Calculated properties

* Si2CGe (P3m1): GFN1-xTB (tight binding) atomic volume 17 Å3/atom
* K$_{2}$CuSb (Cmcm), ε$_{biax}$ = -2% in the (001) plane: PBE0 calculated direct gap E$_{g}$,dir 2.607 eV
* Ba$_{2}$CaWO$_{6}$ (I4/m), ε$_{biax}$ = +2.4% in the (110) plane: PET-OMAD-S (machine-learned potential) strain-induced change in total energy 12.20 meV/atom, mean in-plane stress (negative in compression) 5.272 GPa
* face-centered cubic Rh: optB88-vdW electronic DOS in a window of about ±0.2 eV centered on the Fermi energy 1.374 states/eV per atom, ⟨v$_{F}$⟩ 5.862 10⁵ m/s, Voigt–Reuss–Hill shear modulus 148.9 GPa, modulus of elasticity (Hill average) 375.1 GPa, C$_{11}$ 409.8 GPa, C$_{12}$ 184.6 GPa; vs experimental value: shear modulus 153 GPa, Young's modulus 372 GPa (fcc), C11 413 GPa (single crystal), C12 194 GPa (fcc, 300 K)
* BaCd$_{2}$Sb$_{2}$ (P$\bar{3}$m1): SCAN (remark: doubtful) electronic DOS in a window of about ±0.2 eV centered on the Fermi energy 0.040 states/eV per atom
* Hf$_{4}$PtS$_{8}$TeSe, nanosheet, ε$_{biax}$ = +1.5% in plane: PBE strain-induced change in total energy 4.150 meV/atom, mean in-plane stress (σ$_{xx}$ + σ$_{yy}$)/2 (negative in compression) 1.123 N/m
* GeSi$_{3}$C$_{3}$Sn (P3m1): rev-vdW-DF2 atomic volume 14 Å3/atom
* GeSSe, nanosheet: HSE06+D3(BJ) calculated electronic band gap 0.7 eV
* t-ZrO$_{2}$: PET-MAD-S 1.6 (machine-learned potential) atomic volume 11 Å3/atom; vs experimental value: volume 11.13 Å³/atom (diffraction)
* CdZnO$_{2}$ (R3m), ε$_{biax}$ = -1.5% in the (10$\bar{1}$0) plane: PBE strain-induced change in total energy 2.876 meV/atom, mean in-plane stress (negative in compression) -2.120 GPa
* Rb$_{2}$MnTe$_{2}$ (Ibam), P = 8 GPa: PET-OMat-S (machine-learned potential) atomic volume 31 Å3/atom; vs experimental value: Rb2MnTe2 (Ibam) at ambient pressure: volume 39.08 Å³/atom (diffraction)
* TaVO$_{5}$ (Pm), P = 4.5 GPa: PBE lattice parameter along the a axis 3.775 angstrom, lattice parameter b 3.615 angstrom, c-axis length 6.290 angstrom, crystal density 6.078 g/cm^3, nearest-neighbor distance averaged over all atoms 1.824 angstrom, minimum first-shell coordination distance d$_{min}$ of Ta 1.908 angstrom
* TaSnS2 (P63/mmc): PBE atomic volume 21 Å3/atom; vs experimental value: volume 20.49 Å³/atom (diffraction)
* LaAg$_{5}$ (P6/mmm): MACE-MPA-0 (machine-learned potential) ΔE$_{f}$ -0.2 eV per atom
* NaLiY$_{2}$Te$_{4}$ (Cm): PBEsol hole eff. mass (directional harmonic avg.) 0.280 m_0
* Be$_{3}$ZnO$_{4}$ (I$\bar{4}$2m), ε$_{biax}$ = +1.5% in the (001) plane: PBEsol lattice parameter along the a axis 4.087 angstrom, c-axis length 7.715 angstrom, crystal density 4.032 g/cm^3, nearest-neighbor distance averaged over all atoms 1.701 angstrom, minimum first-shell coordination distance d$_{min}$ of O 1.657 angstrom, first-shell O bond distance (max.) 1.695 angstrom
* HfZrTi2O8 (Pm): PBEsol+U calculated direct gap E$_{g}$,dir 3.228 eV
* HfZr$_{3}$O$_{8}$ (Pmm2): PBEsol atomic volume 11 Å3/atom
* TaReS3Se (P3m1): r2SCAN+rVV10 electronic DOS in a window of about ±0.2 eV centered on the Fermi energy 0.676 states/eV per atom
* PtSb2 (P-3m1): LDA atomic volume 23 Å3/atom; vs experimental value: PtSb2 (Pa-3): volume 22.28 Å³/atom (diffraction)
* Mo$_{4}$S$_{5}$Se$_{3}$ (P3m1): PBE+D3(BJ) atomic volume 18 Å3/atom
* InS (Pnnm), +3.6% biaxial strain in the (100) plane: MACE-MPA-0 (machine-learned potential) (remark: doubtful: it relaxed to a cell whose proportions differ from the given one's by over 8%) atomic volume 25 Å3/atom; vs experimental value: unstrained InS (Pnnm): volume 23.29 Å³/atom (diffraction)
* MoPtS$_{4}$ (P$\bar{6}$m2): rVV10 calculated electronic band gap 0.0 eV
* Sc$_{2}$GaAlO$_{6}$ (P$\bar{6}$m2), -2.25% [1$\bar{1}$00] uniaxial strain: SCAN calculated direct gap E$_{g}$,dir 3.966 eV
* InBi (P6$_{3}$/mmc): PW91 (remark: doubtful: it includes the strain energy of another functional's geometry) ΔE$_{f}$ 0.1 eV per atom
* SnCuO2 (P4mm): PBE+D3(BJ) (remark: doubtful: it relaxed to a cell whose proportions differ from the given one's by over 8%) electronic DOS in a window of about ±0.2 eV centered on the Fermi energy 0.439 states/eV per atom, ⟨v$_{F}$⟩ 3.260 10⁵ m/s, Voigt–Reuss–Hill shear modulus 16.31 GPa, modulus of elasticity (Hill average) 42.85 GPa, C$_{11}$ 142.9 GPa, C$_{12}$ 86.88 GPa
* Ta$_{3}$Si$_{5}$C$_{8}$ (P$\bar{4}$): PET-OMAD-S (machine-learned potential) ΔE$_{f}$ 0.1 eV per atom
* Sn2Ge2SeTe3 (Cm): PBE minimum first-shell coordination distance d$_{min}$ of Te 2.867 angstrom, first-shell Te bond distance (max.) 3.377 angstrom
* YGaAl$_{2}$N$_{4}$ (Pm): r2SCAN (remark: without LO-TO splitting) highest Γ-point phonon frequency 754 cm⁻¹
* NiPS$_{3}$ (C2/m), +2% [100] uniaxial strain: PBE+D3(BJ) (remark: not the ground state) first-shell S bond distance (max.) 2.061 angstrom, mean transverse normal strain -0.469 %
* Ca$_{6}$SiGeO$_{2}$ (Imm2), uniaxially strained by +2.4% along [100], zero transverse strain: PBE nearest-neighbor distance averaged over all atoms 2.532 angstrom, minimum first-shell coordination distance d$_{min}$ of Ge 3.080 angstrom, first-shell Ge bond distance (max.) 3.637 angstrom
* Pb$_{2}$BiNbO$_{6}$ (Amm2): MACE-MPA-0 (machine-learned potential) ΔE$_{f}$ -1.8 eV per atom